Simulation summary

1. Cs₂NaIrO₆ (Fm3̄m): hybrid DFT (HSE06) formation energy from the elements -0.78 eV atom⁻¹
2. Ni₂Te (Cmcm), +1% biaxial strain in the (010) plane: rVV10 density of states N(E) averaged over approximately E_F ± 0.2 eV 1.240 states/eV per atom, elastic strain energy 0.991 meV/atom, average in-plane stress (tensile positive) 0.774 GPa
3. RuRh₃ (P4/mmm): MS2 (remark: doubtful: it includes the strain energy of another functional's geometry) formation energy from the elements 0.02 eV atom⁻¹
4. HfWTi2C4 (R3m): AM05 (remark: doubtful: it includes the strain energy of another functional's geometry) formation energy from the elements -0.68 eV atom⁻¹
5. GeSnO₃ (R3̄): DFT (r2SCAN) density ρ 4.990 g/cm^3, average distance from each atom to its closest neighbor 1.999 Å, unit-cell edge length a 5.238 Å, c 20.11 Å, mean distance between the germanium site and the 6 closest atoms 2.799 Å
6. Nb₂Mo₃ (R3̄m): hybrid DFT (HSE06) formation energy from the elements -0.13 eV atom⁻¹
7. Mg₂Cd₃HgTe₆ (P3m1): DFT (LDA) hole effective mass m_h* harmonically averaged over directions 0.156 m_0
8. GaAl₃N₄ (R3̄m), -1.5% uniaxial strain along [1-100]: DFT (PBEsol) computed minimum direct band gap 3.849 eV [observed: GaAl3N4 (alloy, P63mc): band gap = 5.2 eV (film, doped, 295 K, photoluminescence)]
9. ZnRhF6 (R-3), +1.6% biaxial strain in the (0001) plane: hybrid DFT (HSE06) net magnetization 0.12 Bohr magnetons per atom
10. Hf3S2SeTe3 (R3), -3% biaxial strain in the (0001) plane: r2SCAN+D3(BJ) (remark: without LO-TO splitting) ω_max(Γ) 298 1/cm
11. chalcopyrite LiInS₂ (I4̄2d): PET-OMat-S+D3(BJ) (machine-learned potential) V/N 22.1 Å³/atom [observed: LiInS2 (Pna21): volume = 22.43 Å³/atom (diffraction)]
12. ScInN₂ (P2/m): DFT (PBEsol) V/N 11.8 Å³/atom
13. ZrTaSe₃Te (P3m1), at 4 GPa: optB88-vdW V/N 23.6 Å³/atom
14. MgGeS₂ (R3̄m): PET-OMat-S (machine-learned potential) formation energy from the elements -0.78 eV atom⁻¹
15. Ba₂Ca₄Sr₃Mg₃ (C2/m): DFT (r2SCAN) computed E_gap 0.00 eV
16. SnCu (R3̄m): WC density of states N(E) averaged over approximately E_F ± 0.2 eV 0.367 states/eV per atom